Computed values

When Al substituting for Mo in NbMoSi2C4 (space group P3m1) (1 in 4) is calculated with DFT-r2SCAN, the length of lattice vector a is 3.178 angstrom, the lattice parameter c is 10.93 angstrom, the average distance from the dopant site to its 4 nearest neighbors is 2.013 angstrom and the relative change in volume per atom is -0.256 %.
We ran DFT-HSE06 on the Pb$_{Ga}$ defect (site 4 of 4) in InGa$_{4}$Al$_{3}$Sb$_{8}$ (space group R3m) (on 1 of 16 sublattice sites) and found that its energy of substitution is 1.44 eV.
When a freestanding sheet of 1T-Ta$_{2}$CS$_{2}$ (1 layer thick) is calculated with HSE06+D3(BJ) (remark: doubtful), the workfunction is 5.56 eV.
When a (110)-cut slab of Fe$_{4}$PtNi (thickness: approx. 8 Å, indexing: ordered cell, substitution: Ru for outermost Fe) is calculated with DFT-PBEsol, the mean NN distance is 2.496 angstrom, the vertical height h between the lowest and highest atoms is 6.548 angstrom and the shortest interatomic distance between a substituted site and the remainder of the film is 2.475 angstrom.
When the neutral V$_{Al}$ defect (site 1 of 2) in Y$_{3}$AlO$_{6}$ (space group R$\bar{3}$) (40-atom simulation cell) is calculated with DFT-HSE06, the calculated width of the largest electronic gap close to E$_{F}$ is 5.451 eV, the calculated HOMO-LUMO gap is 0.000 eV, the total spin magnetic moment of the cell is 3 Bohr magnetons and the largest local spin magnetic moment μ$_{spin}$ is 0.362 Bohr magnetons.
Measurements on undoped CrSbSe3 (Pnma) find a band gap of 0.7 eV (polycrystal, resistivity against temperature). We ran DFT-HSE06 on Zn substituting for Cr in CrSbSe3 (space group Pnma) (1 in 8) and found that its calculated width of the largest electronic gap close to E$_{F}$ is 1.159 eV, its calculated HOMO-LUMO gap is 0.000 eV, its total spin magnetic moment of the cell is 20 Bohr magnetons and its largest local spin magnetic moment μ$_{spin}$ is 3.219 Bohr magnetons.
We ran DFT-r2SCAN on a neutral Ru vacancy (12-fold site) in Ru2Si (space group C2/m) (36-atom cell) and found that its average DOS within approximately ±0.4 eV of the Fermi level is 0.624 states/eV per atom.
We ran DFT-r2SCAN on the As$_{Se}$ defect in MgBeSe$_{2}$ (space group I$\bar{4}$2d) (on 1 of 16 sublattice sites) and found that its total spin magnetic moment of the cell is 0.998 Bohr magnetons and its largest local spin magnetic moment μ$_{spin}$ is 0.328 Bohr magnetons.
When a sheet of HfTaS2TeSe is calculated with DFT-r2SCAN, the workfunction is 4.87 eV.
We ran DFT-HSE06 on SrPb2I2Br4 (space group Pm) and found that its CBM effective mass is 0.48 m_0.
When BaTiO$_{3}$ (001) (space group P2$_{1}$/m) (18.9 Å thin film) is calculated with vdW-DF2 (remark: doubtful: it includes the strain energy of another functional's geometry), the surface energy γ is 0.43 J m⁻².
We ran RS-DDH on Na$_{2}$BeGeSe$_{4}$ (space group I$\bar{4}$) and found that its calculated width of the largest electronic gap close to E$_{F}$ is 3.351 eV and its calculated HOMO-LUMO gap is 3.351 eV.
We ran r2SCAN+SOC on ZrTiTa2Si8 (space group Pmm2) and found that its average DOS within approximately ±0.4 eV of the Fermi level is 0.373 states/eV per atom.
We ran r2SCAN+D3(BJ)-ATM on a neutral Ga interstitial in In6GaN7 (space group Imm2) (28-atom cell) and found that its calculated HOMO-LUMO gap is 0.000 eV.
When the Nb$_{Ti}$ defect in Ti$_{2}$GaN MAX phase (on 1 of 16 sublattice sites) is calculated with DFT-HSE06, the energy of substitution is 0.92 eV.
We ran MS2 on SiGe5C4 (space group Cm) (remark: doubtful: it includes the strain energy of another functional's geometry) and found that its ΔH$_{mix}$ relative to Ge$_{3}$C$_{2}$ (Imm2) and Si$_{3}$C$_{2}$ (Imm2) is -25.95 meV atom⁻¹.